Lattice constant a, by material and method

### Cu2S (Fm-3m)
| source | value | notes |
|---|---|---|
| GGA-PBEsol | 5.478 Å | calculated |
| GGA-PBE | 5.581 Å | calculated |
| lab | 5.629 Å | cubic |
| lab | 5.725 Å | high digenite, cubic |

### 3R-NbSe2 (R3m)
| source | value | notes |
|---|---|---|
| PBE+D3(BJ) | 3.416 Å | calculated |
| r2SCAN+D3(BJ) | 3.458 Å | calculated |
| lab | 3.45 Å | 3R, phase reported at Nb excess x about 0.11 |
| lab | 3.459 Å | 3R |

### RhSbS (P213)
| source | value | notes |
|---|---|---|
| r²SCAN | 6.066 Å | calculated |
| HSE | 6.018 Å | calculated |
| lab | 6.027 Å | pyrite type, 298 K, ordered |

### TaAs (I41md)
| source | value | notes |
|---|---|---|
| GGA-PBEsol | 3.432 Å | calculated |
| DFT-LDA | 3.41 Å | calculated |
| GGA-PBE | 3.465 Å | calculated |
| r²SCAN | 3.441 Å | calculated |
| lab | 3.438 Å | tetragonal I4_1md, 300 K, synchrotron powder XRD |
| lab | 3.431 Å | - |
| lab | 3.435 Å | body-centred tetragonal NbAs type, literature crystal structure determination |
| lab | 3.437 Å | NbAs type |

### Na2PtH6 (Fm-3m)
| source | value | notes |
|---|---|---|
| GGA-PBEsol | 7.236 Å | calculated |
| r²SCAN | 7.246 Å | calculated |
| lab | 7.34 Å | - |

### CdNdPd (P-62m)
| source | value | notes |
|---|---|---|
| GGA-PBEsol | 7.546 Å | calculated |
| lab | 7.648 Å | powder X-ray diffraction |

### BaRh2 (Fd-3m)
| source | value | notes |
|---|---|---|
| GGA-PBEsol | 7.761 Å | calculated |
| r²SCAN | 7.864 Å | calculated |
| lab | 7.852 Å | C15 |
| lab | 7.836 Å | MgCu2 type |
| lab | 7.872 Å | powder |

### MnNiF6 (R-3)
| source | value | notes |
|---|---|---|
| GGA-PBEsol | 4.949 Å | calculated |
| r²SCAN | 4.904 Å | calculated |
| lab | 4.91 Å | LiSbF6 type |

### Ba3BPO3 (P63/mmc)
| source | value | notes |
|---|---|---|
| r²SCAN | 5.515 Å | calculated |
| GGA-PBEsol | 5.467 Å | calculated |
| lab | 5.502 Å | diffraction |

### Ni3GeTe2 (P63/mmc)
| source | value | notes |
|---|---|---|
| r2SCAN+D3(BJ) | 3.901 Å | calculated |
| r2SCAN+rVV10 | 3.907 Å | calculated |
| lab | 3.911 Å | hexagonal |

### DyAgSn (P63mc)
| source | value | notes |
|---|---|---|
| GGA-PBEsol | 4.677 Å | calculated |
| lab | 4.683 Å | Guinier X-ray powder diffraction |

### palmierite-type Ba3Nb2O8 (R-3m)
| source | value | notes |
|---|---|---|
| r²SCAN | 6.062 Å | calculated |
| GGA-PBE | 6.136 Å | calculated |
| HSE | 6.093 Å | calculated |
| GGA-PBEsol | 6.017 Å | calculated |
| lab | 6.048 Å | diffraction |